Computed values

Task: estimate the HSE06 hybrid DFT result for ZnTiN2 (P21).
Answer: theoretical smallest valence-to-conduction band separation at the same k-point 3.27 eV

Task: estimate the r2SCAN meta-GGA result for LiMg2Ni3 (P63/mmc).
Answer: crystallographic density Dx 4.86 g/cm^3, energy relative to the most stable decomposition products 45 meV atom⁻¹, crystal binding energy relative to isolated atoms 3.25 eV per atom and D(EF) 0.67 per eV per atom

Task: estimate the r²SCAN+rVV10 result for monoclinic As₅In₇Te₃ (Cc).
Answer: bulk modulus 44 GPa

Task: estimate the r2SCAN meta-GGA result for monoclinic N₁₅Zr₁₃ (C2/m).
Answer: average volume per atom 12.8 Å3/atom

Task: estimate the r2SCAN meta-GGA result for monoclinic AlN₄PZn₂ (230) (Pc) (remark: may be polar).
Answer: E_surf 1.88 J/m^2

Q: What does the RPA on the rivals' mixture (on r²SCAN's orbitals) give for calcium acetylide-III (C2/m)?
A: The E_RPA(compound) − E_RPA(competing phases) is -31 meV atom⁻¹.

Task: estimate the HSE06 hybrid DFT result for orthorhombic barium pyroarsenate (Ba₂As₂O₇) (Pnma).
Answer: theoretical smallest valence-to-conduction band separation at the same k-point 5.67 eV, crystallographic density Dx 4.48 g/cm^3 and energy relative to the most stable decomposition products -19 meV atom⁻¹

Q: What does r2SCAN meta-GGA give for rhombohedral Au₂N₂Ti₃ (0001) (R-3m) (remark: on (0001), O next to Au, H to Au and Ti)?
A: The r2SCAN dissociative adsorption energy of H₂O (adjacent fragments) is 0.90 eV.

Q: What does HSE06 hybrid DFT give for trigonal MgO₆PbTe (P321)?
A: The theoretical smallest valence-to-conduction band separation at the same k-point is 2.16 eV.

Q: What does r2SCAN meta-GGA give for orthorhombic KNOSi (P2₁2₁2₁)?
A: The crystallographic density Dx is 3.00 g/cm^3, the energy relative to the most stable decomposition products is 62 meV atom⁻¹ and the crystal binding energy relative to isolated atoms is 5.10 eV per atom.

Q: What does r²SCAN+rVV10 give for tetragonal AlIn₂Li₃Te₆ (110) (I-42d)?
A: The IP is 5.89 eV.

Task: estimate the HSE06 hybrid DFT result for monoclinic AlGa₂IrO₆ (P2₁/m).
Answer: theoretical smallest valence-to-conduction band separation at the same k-point 2.65 eV, theoretical fundamental gap including spin–orbit effects 2.46 eV, crystallographic density Dx 7.15 g/cm^3 and energy relative to the most stable decomposition products 66 meV atom⁻¹

Task: estimate the r2SCAN meta-GGA result for hexagonal BeCHf (P6₃/mmc).
Answer: enthalpy of formation -0.60 eV per atom

Q: What does HSE06, as a correction to r²SCAN+rVV10 give for orthorhombic CsGaMgTe₃ (130) (Cmcm)?
A: The HSE06 ionisation potential (IP) is 4.49 eV and the EA (HSE06, most stable surface) is 3.28 eV.

Q: What does HSE06, as a correction to r²SCAN give for the (100) face of orthorhombic yttrium zirconate (Y₂Zr₂O₇) (Ama2) (against: InP) (remark: a learned potential puts a cut that couldn't be used 0.29 J/m² lower)?
A: The HSE06 ionisation potential (IP) is 6.50 eV and the HSE06 electron affinity is 1.23 eV.

Task: estimate the r2SCAN meta-GGA result for orthorhombic AcAs₂Ni₂ (Imm2).
Answer: enthalpy of formation -0.85 eV per atom

Q: What does r2SCAN meta-GGA give for the (31-1) surface of Zr3SbO8 (P1)?
A: The E_surf is 1.10 J/m^2.

Q: What does HSE06 hybrid DFT give for trigonal CdH₆N₂O₆P₂ (P-3)?
A: The theoretical bandgap is 6.39 eV.

Task: estimate the r2SCAN meta-GGA result for Ti6Ta3Pb4C6Sb2 (C2/m).
Answer: G 35 GPa and modulus of elasticity in tension 89 GPa

Task: estimate the RPBE result for beta-calcium chromite (100).
Answer: non-dissociative CO₂ adsorption energy with the RPBE functional -0.59 eV

Q: What does HSE06 hybrid DFT give for orthorhombic Ag₂FeSe₄Sn (Pmn2₁)?
A: The theoretical smallest valence-to-conduction band separation at the same k-point is 0.95 eV.

Q: What does HSE06+D3 give for Ba2CuMgO2SeF (P4/nmm)?
A: The theoretical smallest valence-to-conduction band separation at the same k-point is 2.73 eV, the theoretical fundamental gap including spin–orbit effects is 2.63 eV, the crystallographic density Dx is 6.11 g/cm^3 and the energy relative to the most stable decomposition products is 36 meV atom⁻¹.

Q: What does r2SCAN meta-GGA give for rhombohedral C₂HfW (R-3m)?
A: The bulk modulus is 316 GPa.

Task: estimate the r²SCAN+D4 result for RbCr2Te4 (R-3m).
Answer: enthalpy of formation -0.60 eV per atom

When Mo15Se19 (R-3c) is measured, the volume is 22.53 Å³/atom (diffraction).
Task: estimate the r2SCAN meta-GGA result for Mo15Se19 (P63/m).
Answer: average volume per atom 23.3 Å3/atom

Q: What does r2SCAN meta-GGA give for AlRhO2 (R-3m) (remark: the magnetic order is undecided)?
A: The largest site-resolved magnetic moment is 0.29 μ_B, the saturation magnetisation μ_0M_s is 0.11 T, the modulus of the electron spin polarization P(EF) is 63 % and the lowest energy among non-FM spin configurations, referenced to FM is 0.0 meV per magnetic atom.

Q: What does r²SCAN+rVV10 give for monoclinic La₅RhTe₄ (C2/m) (remark: the magnetic order is undecided)?
A: The net spin moment is 0.03 μ_B/atom.

Q: What does r²SCAN+rVV10 give for PdSiSe3 (P4/mnc)?
A: The crystallographic density Dx is 5.13 g/cm^3, the energy relative to the most stable decomposition products is 29 meV atom⁻¹ and the crystal binding energy relative to isolated atoms is 3.90 eV per atom.

Task: estimate the r²SCAN+rVV10 result for rhombohedral GaInTe₂ (R3m).
Answer: average volume per atom 33.2 Å3/atom

Task: estimate the r²SCAN+rVV10 result for monoclinic Cl₆In₈S₅Se (Cm).
Answer: average volume per atom 25.9 Å3/atom

Task: estimate the r2SCAN meta-GGA result for Heusler Fe₂GaTi.
Answer: largest site-resolved magnetic moment 2.57 μ_B, saturation magnetisation μ_0M_s 0.82 T and modulus of the electron spin polarization P(EF) 67 %

Task: estimate the r2SCAN meta-GGA result for rhombohedral Ge₉O₂₄Sn₇ (R3).
Answer: bulk modulus 36 GPa